Calculated properties

r2SCAN predicts that NaCl-type MgSe has a B0 of 67 GPa. As measured, it has a bulk modulus of 62.8 GPa (powder, energy-dispersive X-ray diffraction under pressure).
MACE-MPA-0 (machine-learned potential) predicts that CoMnNi₆ in P4/mmm (+4.5% biaxial strain in the (001) plane) has a V/N of 11.6 Å³ per atom.
LDA gives Al₂BInP₄ in R3m a minimum optical phonon frequency ω_min at the Γ point (imaginary modes negative) of 55.55 1/cm.
MACE-MPA-0 (machine-learned potential) gives In₂MnO₆Ti in P6̄m2 (-3% uniaxial strain along [11-20]) a V/N of 12.5 Å³ per atom.
PBEsol gives CoFeMn in I4mm (-2% uniaxial strain along [100]) a V/N of 11.0 Å³ per atom.
PBE0@PBE predicts that MgO₂Pb in P4mm has a calculated energy band gap of 3.56 eV.
GFN1-xTB (tight binding) gives GeSi₄Sn in Imm2 (-0.75% biaxial strain in the (001) plane) a minimum optical phonon frequency ω_min at the Γ point (imaginary modes negative) of 49.88 1/cm.
r2SCAN gives LuO₄Ta in P4̄m2 a lattice parameter a of 3.550 Å, a lattice constant c of 5.328 Å, a volumetric mass density of 10.39 g cm⁻³ and an average distance from each atom to its closest neighbor of 2.077 Å. In experiments on LuO4Ta (phase not stated), the density is 9.75 g/cm³.
PBE predicts that Al₃AsSb₂ in P3m1 (+1.5% biaxial strain in the (11-20) plane) has a V/N of 28.6 Å³ per atom.
PET-OMat-S (machine-learned potential) gives InScN2 in R3m a V/N of 15.4 Å³ per atom.
PBEsol gives NiPtSi₂ in Pmn2₁ (-3% uniaxial strain along [010]) a maximum first-shell Ni–neighbour separation r_max of 2.824 Å and an average lateral strain of 1.062 %.
SevenNet-l3i5 (machine-learned potential) gives Ag₂PdSn in Fm3̄m a V/N of 18.3 Å³ per atom.